Ir2PtNiSi4 (space group Pm), -3% biaxial strain in the (100) plane
functional: SevenNet-0 (machine-learned potential)
atomic volume: 13.9 Å^3/atom

ordered W$_{0.6}$Mo$_{0.4}$N (space group Amm2), ε$_{biax}$ = +0.8% in the (100) plane
functional: GGA-PBEsol
atomic volume: 10.1 Å^3/atom

ordered Mg$_{0.625}$Zn$_{0.375}$O (space group R3m), ε$_{biax}$ = -1.5% in the (0001) plane
functional: rigid-ion Morse (force field)
atomic volume: 9.2 Å^3/atom

GeSi5 (space group P3m1)
functional: GGA-PBE
atomic volume: 20.9 Å^3/atom

stannous fluoride (SnF$_2$) (space group P4$_1$2$_1$2), initialized in the P41212 phase
functional: DFT-LDA
atomic volume: 15.4 Å^3/atom
observed: SnF2 (P212121): volume 18.11 Å³/atom (diffraction)

TiW (space group P2$_1$/m), ε$_{biax}$ = +1.5% in the (001) plane
functional: DFT-LDA
atomic volume: 15.6 Å^3/atom

RuO2 (space group I41/amd)
functional: r²SCAN
atomic volume: 12.0 Å^3/atom
observed: RuO2 (P42/mnm): volume 10.46 Å³/atom (diffraction)

Ag2HN (space group R3m)
functional: r²SCAN+rVV10
atomic volume: 13.0 Å^3/atom

Y$_2$Pd$_2$BiSb (space group R3m)
functional: GGA-PBEsol
atomic volume: 23.6 Å^3/atom

ordered Ge$_{0.25}$Si$_{0.75}$O$_2$ (space group P3)
functional: rigid-ion Morse (force field)
atomic volume: 17.6 Å^3/atom

Ca$_2$BiNbO$_6$ (space group P4/mmm)
functional: MACE-MPA-0 (machine-learned potential)
atomic volume: 15.2 Å^3/atom

ordered Sn$_{0.25}$Ge$_{0.25}$Si$_{0.5}$O$_2$ (space group Immm)
functional: LAK
atomic volume: 9.3 Å^3/atom

SiO2 (space group I-4), -0.75% biaxial strain in the (110) plane
functional: PET-OMAD-S (machine-learned potential)
atomic volume: 16.0 Å^3/atom
observed: unstrained SiO2 (P3221): volume 13.03 Å³/atom (diffraction)

RuGe (space group Pm-3m)
functional: CHGNet 0.3.0 (machine-learned potential)
atomic volume: 14.2 Å^3/atom

MnFe$_3$ (space group P4/mmm), ε$_{biax}$ = +2% in the (110) plane
functional: GGA-PBE
atomic volume: 11.5 Å^3/atom

GeZn6O7 (space group C2/m)
functional: GGA-PBE
atomic volume: 10.7 Å^3/atom